Simulation summary

Calculations on 1T-HfS2 (P-3m1) with PBE+D3(BJ) (remark: without LO-TO splitting) yield a highest phonon wavenumber at q = 0 (without LO–TO splitting) of 333 cm⁻¹. In experiments on HfS2 (P-3m1), the highest zone-centre phonon is 340.2 cm⁻¹ (1T, 300 K, Raman scattering).

Calculations on CdRuPBi (R3m, #160) with PET-OMAD-S (machine-learned potential) (remark: without LO-TO splitting) yield a highest phonon wavenumber at q = 0 (without LO–TO splitting) of 415 cm⁻¹.

Calculations on MgAl2SiO6 (P-6m2, #187) with MACE-MPA-0+D3(BJ) (machine-learned potential) (remark: without LO-TO splitting) yield a highest phonon wavenumber at q = 0 (without LO–TO splitting) of 963 cm⁻¹.

Calculations on Nb2S3Se (P3m1) with GFN1-xTB (tight binding) (remark: without LO-TO splitting) yield a highest phonon wavenumber at q = 0 (without LO–TO splitting) of 342 cm⁻¹.